ordered Si3.5Ge0.5C3 (R3m) (at 8 GPa) was studied in rev-vdW-DF2, where its lattice parameter a equals 3.030 Å, its unit-cell parameter c equals 59.20 Å, its mass per unit volume equals 3.613 g cm⁻³, its mean nearest-neighbor separation equals 1.904 Å, its distance from silicon to the closest atom in its first coordination shell equals 1.856 Å and its distance from Si to its farthest first-shell neighbor equals 1.895 Å.
Si5Ge7 (Cm) (at 2 GPa) was studied in HSE06@PBE, where its calculated energy gap equals 0.8 eV.
Within MACE-MPA-0 (machine-learned potential), BiRuO3 (R3c) (+0.5% biaxial strain in the (0001) plane) is found to have a strain energy of 0.437 meV per atom and a mean in-plane stress (negative in compression) of 1.116 GPa.
Within PET-OMat-S+D3(BJ) (machine-learned potential), CdCl2 (R-3m) (+0.75% biaxial strain in the (0001) plane) (remark: without LO-TO splitting) is found to have a highest-frequency Γ mode without LO–TO splitting of 221 cm-1.
2H-SnS2 (P-3m1) (+2.25% shear strain between [11-20] and [0001]) was studied in MACE-MPA-0+D3(BJ) (machine-learned potential) (remark: without LO-TO splitting), where its highest-frequency Γ mode without LO–TO splitting equals 320 cm-1. As measured, unstrained SnS2 (P-3m1) has a highest zone-centre phonon of 339 cm⁻¹ (single crystal, room-temperature far-infrared reflectivity).
CdSb2 (Pna21) was studied in HSE06@PBE, where its calculated energy gap equals 1.0 eV.
Within DFT (LDA), FePt2Ni9 (P4/mmm) (+3% biaxial strain in the (110) plane) is found to have a net magnetic moment μ of 0.7 μ_B/atom.
Within DFT-PBEsol, Fe2CoPt2Ru3 (Pmm2) (on the lattice of Fe2CoPt2Ni3) (remark: doubtful) is found to have an electronic density of states near the Fermi level (within about 0.2 eV) of 1.173 states/eV per atom.